First-principles data

We ran HSE06 on HgW2Se2S2 (P-3m1) (carriers: both) and found that its HSE06 conduction-band effective mass in the light-mass direction is 0.07 m₀, its assured HSE06 electron DOS effective mass is 1.07 m₀, its HSE06 conduction-band complexity factor is 31.0, its assured electron complexity factor (HSE06) is 31.0, its minimum vertical separation between the two lowest conduction bands near the CBM (HSE06) is 1.28 eV and its smallest HSE06 direct gap between the first and second conduction bands near the band edge (up to 5 eV) is 1.28 eV.
When MgIn4Al2SiP8 (P2) is calculated with HSE06, the calculated min. direct gap is 2.01 eV and the calculated E_g^SOC is 2.00 eV.
When the (001) surface of TcCu48Ge7 (Pmm2) is calculated with r2SCAN (remark: on the TcCu4Ge2 side of (001), O next to Tc, H to Cu and Tc), the E_FS(H2O dissociation, adjacent fragments, r²SCAN) is -0.36 eV.
We ran r2SCAN on YScMg7Sn (P4/mmm) and found that its cell volume per atom is 23.8 A^3/atom.
We ran r2SCAN on Os2Ga5Si (Fmmm) and found that its K_0 is 108 GPa.
We ran r2SCAN on MgAgAs-type ScAuSn (elements: metals) and found that its lowest antisite pair formation energy is 2.98 eV.
When ordered In0.25Ga0.25Al0.5Sb (I-42m) is calculated with HSE06+D3, the magnetic moment is 0.00 μB/atom.
We ran r2SCAN on HfVSi2 (010) (Pbam) and found that its surface energy γ is 2.14 J/m^2.
When ordered OsAs0.5P1.5 (Pm) is calculated with r2SCAN+rVV10, the K_0 is 216 GPa.
When B2AsP (010) (Pmc21) is calculated with r2SCAN+rVV10, the ionization potential is 4.85 eV.
We ran r2SCAN on Ca2Pd7ZnP3 (I-4m2) and found that its magnetic moment is 0.00 μB/atom.
When As15Te2S16Br15 (001) (P1) is calculated with r2SCAN+rVV10, the surface energy γ is 0.22 J/m^2.
We ran r2SCAN+rVV10 on CrWO6 (C2/m) and found that its formation energy from the elements is -1.94 eV per atom.
We ran r2SCAN on Ac2ZnO4 (P42/ncm) and found that its formation energy from the elements is -3.02 eV per atom.
When Ti4PbC3 (R-3m) is calculated with r2SCAN, the volumetric mass density is 7.06 g cm⁻³, the energy relative to the most stable decomposition products is 12 meV/atom, the energy of cohesion is 6.39 eV per atom and the electronic DOS g(E_F) is 0.34 per eV per atom.
When CaMg5N4 (P63/mmc) is calculated with HSE06, the calculated energy gap is 1.01 eV.
When KNaHfGeO5 (P21) is calculated with r2SCAN+rVV10, the magnetic moment is 0.00 μB/atom.
We ran r2SCAN on Na7Pr16InAlRu7O48 (P-1) (remark: 4f moments left out; the magnetic order is undecided) and found that its maximum local magnetic moment is 1.59 Bohr magnetons, its magnetization is 0.03 T and its energy gain of the FM state over the most stable alternative spin configuration is -9 meV per magnetic atom.
We ran r2SCAN on Y4Al4O11 (P1) and found that its magnetic moment is 0.00 μB/atom.
When HfTi2N3 (001) (Immm) (slab: large) is calculated with r2SCAN, the ΔE_H* (r2SCAN) is -0.23 eV.
When MgAlGeN3 (Cc) is calculated with r2SCAN, the formation energy from the elements is -1.03 eV per atom.
When Mg2Ti2GaB5 (P-3m1) is calculated with r2SCAN, the magnetic moment is 0.00 μB/atom.
When Sc3V11C12 (P-1) is calculated with r2SCAN, the volumetric mass density is 5.15 g cm⁻³, the energy relative to the most stable decomposition products is 29 meV/atom, the energy of cohesion is 6.59 eV per atom and the electronic DOS g(E_F) is 0.32 per eV per atom.
We ran r2SCAN on CoIrGa2 (Fm-3m) and found that its calculated energy gap is 0.00 eV.
When C40 titanium disilicide (10-11) is calculated with r2SCAN, the surface energy γ is 1.60 J/m^2.
When the (10-13) surface of Ta12C7 (P31m) is calculated with r2SCAN, the surface energy γ is 3.14 J/m^2.
When NaBa4Lu3H6O6 (P21/c) (site: Lu1) is calculated with an estimate of Ce³⁺'s light (PBEsol ΔSCF and a learned potential's force constants, scaled to measurement), the estimated Ce³⁺ 5d→4f emission energy is 1.04 eV.
When Ru2SnP2 (I4/mmm) is calculated with RPBE (remark: on (001)), the zero-charge potential calculated with the RPBE functional is -0.49 V and the C_dl (RPBE) is 16.1 μF/cm².
When the (100) facet of Cr2C (dichromium carbide) (Pnnm) is calculated with r2SCAN, the surface energy γ is 2.59 J/m^2.
We ran r2SCAN on Li5ScS4 (Pmmn) and found that its cell volume per atom is 19.2 A^3/atom.
We ran r2SCAN+U on Li5NiCo3Si3O12 (Pc) and found that its volumetric mass density is 3.66 g cm⁻³.
We ran r2SCAN on RuRh2 (R-3m) and found that its K_0 is 299 GPa.